Computed values

r2SCAN+rVV10 run on cesium peroxide in Immm (remark: without LO-TO splitting) finished: highest zone-center phonon frequency = 828 cm⁻¹ [expt.: highest zone-centre phonon = 742 cm⁻¹ (by Raman scattering)]
r2SCAN run on HoCoGe in Pnma (remark: without LO-TO splitting) finished: highest zone-center phonon frequency = 223 cm⁻¹
r2SCAN run on PtSO4 in P42/m (remark: without LO-TO splitting) finished: highest zone-center phonon frequency = 1153 cm⁻¹
r2SCAN run on NdAl3(BO3)4 in R32 (remark: without LO-TO splitting) finished: highest zone-center phonon frequency = 1367 cm⁻¹ [expt.: highest zone-centre phonon = 1367 cm⁻¹ (powder, IR absorption in KBr)]